First-principles data

Within optB88-vdW, scheelite-type ScVO4 (space group I41/a) (-1% biaxial strain in the (110) plane) is found to have a theoretical direct gap E_g,dir of 2.292 eV. Measurements on unstrained ScVO4 (I41/amd) find an optical gap of 3.49 eV (77 K, lowest band of the luminescence excitation spectrum).

Within TASK, K2PbSe2 (space group P-3m1) is found to have a theoretical direct gap E_g,dir of 2.706 eV.

SeO2 (selenium(IV) oxide) (space group P212121) was studied in DD-PBE0, where its theoretical direct gap E_g,dir equals 5.657 eV.

Within PBEsol, KO2Tl (space group P-3m1) (on the lattice of KInO2) is found to have a theoretical direct gap E_g,dir of 1.285 eV.

Within HSEsol, GeSi6Sn3 (space group R3m) (+3.38% shear strain between [0001] and [11-20]) is found to have a theoretical direct gap E_g,dir of 0.464 eV, a strain energy of 3.873 meV/atom and a σ_shear of 1.524 GPa.

Cs2PdH4 (space group P42/mnm) (+3.6% uniaxial strain along [001]) was studied in B3PW91, where its theoretical direct gap E_g,dir equals 4.564 eV.

Mg2Cd4S3Se3 (space group P3m1) was studied in HSE06, where its theoretical direct gap E_g,dir equals 2.076 eV.

K4NiP2S8 (space group P-1) was studied in evGW@r²SCAN, where its theoretical direct gap E_g,dir equals 4.296 eV.

Within PBEsol, Al2As3In (space group I-4m2) is found to have a theoretical direct gap E_g,dir of 0.962 eV.

Within TASK, AcCsF4 (space group P4/mmm) is found to have a theoretical direct gap E_g,dir of 9.220 eV.

wurtzite aluminium antimonide (+1.5% biaxial strain in the (0001) plane) was studied in PBEsol, where its theoretical direct gap E_g,dir equals 0.743 eV. Measurements on unstrained AlSb (phase not stated) find a smallest direct gap of 2.3 eV (0 K, at zone centre).

Within HSE06, B1 indium(III) nitride (-1% uniaxial strain along [111]) is found to have a theoretical direct gap E_g,dir of 1.922 eV, a strain energy of 1.314 meV/atom and an applied uniaxial stress (σ > 0 for tension) of -3.364 GPa. Measurements on unstrained InN (P63mc) find a band gap of 0.7 eV (photoluminescence).

HgSe (mercuric selenide) (space group P3221) was studied in HSE06, where its theoretical direct gap E_g,dir equals 2.128 eV. In experiments on HgSe (F-43m), the band gap is 0.0 eV (zero-gap material).

AlIn3N2P2 (space group Pmm2) was studied in r²SCAN+SOC (remark: doubtful: the gap is so narrow that the bands may be crossed or inverted), where its theoretical direct gap E_g,dir equals 0.055 eV.

Ge3Si (space group P3m1) was studied in HSE06, where its theoretical direct gap E_g,dir equals 0.716 eV.

BeTe4Zn3 (space group R3m) (+6.75% shear strain between [1-100] and [0001]) was studied in HSE06, where its theoretical direct gap E_g,dir equals 2.418 eV.